PET-OMAD-S (machine-learned potential) run on Hf5In2Rh8Ti [P2/m, no. 10], (100) plane strained biaxially by +1.2% finished: average volume per atom = 16.7 Å³/atom
r²SCAN+D4 run on borazine (BH2N), P = 0.5 GPa finished: average volume per atom = 8.8 Å³/atom [expt.: BH2N (P43212) at ambient pressure: volume = 10.14 Å³/atom (diffraction)]
DFT-PBEsol run on InKO2 [R-3m, no. 166], in the unit cell of KPrO2 finished: nearest-neighbor distance averaged over all atoms = 2.468 Å, mean distance between the indium site and the 6 closest atoms = 2.332 Å
DFT-r2SCAN run on Ag4In3 [I4/mmm] finished: cell parameter a = 3.685 Å, cell parameter along the c axis = 20.73 Å, mass per unit volume = 9.152 g/cc, nearest-neighbor distance averaged over all atoms = 2.869 Å, shortest In nearest-neighbour distance = 2.844 Å, longest center-to-vertex distance in the In coordination polyhedron = 3.148 Å
PET-OMat-S (machine-learned potential) run on CaNi2Pb6Pd2 [Amm2, no. 38] finished: average volume per atom = 23.3 Å³/atom
DFT-r2SCAN run on CoCrW [Imma, no. 74] finished: mass per unit volume = 13.34 g/cc, nearest-neighbor distance averaged over all atoms = 2.458 Å, cell parameter a = 4.594 Å, b = 4.795 Å, cell parameter along the c axis = 6.665 Å, mean distance between the cobalt site and the 6 closest atoms = 2.367 Å
DFT-PBEsol run on NbSbZr2 [P4/mmm, no. 123] (remark: without LO-TO splitting) finished: highest optical phonon frequency at Γ = 213 1/cm
ωB97X run on OsO4 [I-42m], at 1 GPa finished: calculated bandgap = 9.39 eV
DFT-r2SCAN run on CuGaSi2O6 [R3], at 5 GPa (remark: doubtful) finished: m_h* (harmonic average over directions) = 4.524 m₀
M06-SX run on Cd2Mg3Se6Zn [P3m1, no. 156], in the unit cell of Mg3Cd2ZnS6 finished: calculated lowest direct bandgap = 2.669 eV
BEEF-vdW run on Pt2PdNi4 [C2/m], spins alternating (010) planes (remark: doubtful: a label or description may not fit the structure that was computed) finished: near-Fermi-level density of states (DOS, window half-width ≈ 0.4 eV) = 1.815 states/eV per atom, largest on-site spin moment = 0.589 Bohr magnetons
DFT-HSE06 run on MnPd4Pt [C2/m, no. 12], +3% biaxial strain parallel to (001), zero out-of-plane strain finished: near-Fermi-level density of states (DOS, window half-width ≈ 0.4 eV) = 0.600 states/eV per atom, spin polarisation of the electronic states near the Fermi level = -35.51 %, largest on-site spin moment = 4.543 Bohr magnetons
DFT-PBEsol run on As4In8N3Sb [P3m1, no. 156] finished: average volume per atom = 23.7 Å³/atom
DFT (LDA) run on C18H16Cl2N4O2Se2 [P-1, no. 2] (remark: doubtful: it includes the strain energy of another functional's geometry) finished: heat of formation = -0.17 eV/atom
DFT-r2SCAN run on As4CdSi2Zn [I-4, no. 82] finished: calculated lowest direct bandgap = 1.296 eV
PET-OMat-S (machine-learned potential) run on Hf2NiSi4Zr [Pmm2, no. 25] finished: heat of formation = -0.49 eV/atom